DFT results

HSE06 run on Sr2Bi3 in Pnna, (001) surface, 13.1 Å film (remark: doubtful: it includes the strain energy of another functional's geometry) finished: specific surface energy = 0.58 J/m2
MS1 run on triclinic Cu2 La2 P3 in P1̄ finished: N(E) within ~0.4 eV of E_F = 0.113 states/eV per atom
r²SCAN run on monoclinic Si5 Sn7 in Pm, neutral tin monovacancy (V_Sn) (site 7 of 7), 24-atom simulation cell finished: mean outward relaxation of the nearest neighbours around the defect = -0.217 angstrom, largest atomic shift in the host crystal = 0.632 angstrom
GGA-PBEsol run on hexagonal Co3 Pt1 Sc2 in P6₃/mmc, neutral cobalt-on-platinum antisite (Co_Pt), relative to the pure elements, supercell of 36 atoms finished: defect formation enthalpy ΔH_f = 1.34 eV
GGA-PBEsol run on orthorhombic Cd1 Cs1 Cu1 S2 in Cmme finished: incompressibility = 23 GPa
SOGGA run on orthorhombic Ni1 Ru4 in Immm, (1 1 0) slab, 8.6 Å thick film (remark: doubtful: it includes the strain energy of another functional's geometry) finished: specific surface energy = 2.91 J/m2
HSE12 run on L12 TiPd₃, substitutional platinum on the titanium site (Pt_Ti), substitution level 1/8 (remark: doubtful: the average over energy may be far from the value at the Fermi level itself, and can even change the other way) finished: N(E) within ~0.4 eV of E_F = 0.198 states/eV per atom
GGA-PBEsol run on monoclinic Cd3 Mg2 S2 Se3 in Cm finished: lowest q = 0 optical phonon frequency ν_opt (minus sign if imaginary) = 36.29 1/cm
PBEsol+D3 run on KCdFBrCl in Pm (remark: doubtful: it includes the strain energy of another functional's geometry) finished: formation enthalpy = -1.90 eV atom⁻¹
r²SCAN run on B1 lead(II) telluride, neutral lead-on-tellurium antisite (Pb_Te), 32-atom simulation cell (remark: doubtful: the moment doesn't fit the electron count, so bands are partly filled on this k-mesh) finished: calculated largest E_g near the Fermi energy = 0.246 eV, calculated energy separation between the highest filled and lowest empty states = 0.000 eV [experimental value: undoped PbTe (rock salt, Fm-3m): band gap 0.19 eV (4 K, earlier experiment)]
GGA-PBEsol run on tetragonal Cr1 Rh4 in I4/m finished: a-axis lattice constant = 5.920 angstrom, lattice parameter c = 3.757 angstrom, ρ_calc = 11.70 g/cm^3, average nearest-neighbour interatomic distance = 2.626 angstrom, minimum distance between any two atoms = 2.623 angstrom
HSE06 run on monoclinic Au1 Sb1 Sn3 in P2₁/c, (0 0 1) slab, 11.9 Å thick film finished: calculated bandgap energy = 0.00 eV
r²SCAN run on orthorhombic Al1 Cu1 In1 in Ima2, substitutional zinc on the aluminum site (Zn_Al), Zn doping level: 25% finished: N(E) within ~0.4 eV of E_F = 0.308 states/eV per atom
GGA-PBEsol run on Cd2SSe in I-42d, neutral Se-on-S antisite, 40-atom cell finished: calculated largest E_g near the Fermi energy = 0.704 eV, calculated energy separation between the highest filled and lowest empty states = 0.704 eV
rev-vdW-DF2 run on rhombohedral As2 Pt1 Rb4 in R3̄m, substitutional tellurium on the arsenic site (Te_As), substitution level 1/8 (remark: doubtful: it includes the strain energy of another functional's geometry) finished: substitutional energy = -1.19 eV
PET-MAD-S 1.6 (machine-learned potential) run on monoclinic Nb1 S3 Se5 W3 in Cm, neutral selenium monovacancy (V_Se) (site 5 of 5), relative to the pure elements, supercell of 24 atoms (remark: doubtful: it includes the strain energy of another functional's geometry) finished: defect formation enthalpy ΔH_f = 3.09 eV
r²SCAN run on cubic Hf1 Po1 in Fm3̄m, (0 0 1) slab, 8.9 Å thick film finished: vacuum work function = 3.42 eV
HSE06 run on tetragonal As1 Ba2 in I4/mmm, substitutional tin on the arsenic site (Sn_As), substitution level 1/10 finished: substitutional energy = 1.04 eV
HSE06 run on tetragonal Bi1 Br1 Sr4 Te2 in I4/mmm, (1 0 0) slab, 6.6 Å thick film finished: calculated minimum direct band gap = 2.005 eV
GGA-PBEsol run on cubic Ga1 Pd1 Ru1 Zn1 in F4̄3m finished: formation enthalpy = -0.40 eV atom⁻¹
r²SCAN run on tetragonal Al4 Cu3 La2 Zn1 in P4̄m2, neutral aluminum monovacancy (V_Al) (site 3 of 3), relative to the pure elements, supercell of 30 atoms finished: defect formation enthalpy ΔH_f = 1.88 eV
AM05 run on orthorhombic Hf1 Pd2 Si2 W1 in Pmn2₁ (remark: doubtful: it includes the strain energy of another functional's geometry) finished: ΔH_mix relative to WPdSi (Pnma) and HfPdSi (Pnma) = -9.778 meV per atom
vdW-DF-C09 run on rhombohedral As1 Bi1 Se3 in R3m, isolated sheet, 1 monolayer finished: formation enthalpy = -0.19 eV atom⁻¹
GGA-PBEsol run on trigonal F6 Rb2 Rh1 in P3̄m1, (112̄0) slab, 11.8 Å thick film finished: specific surface energy = 0.29 J/m2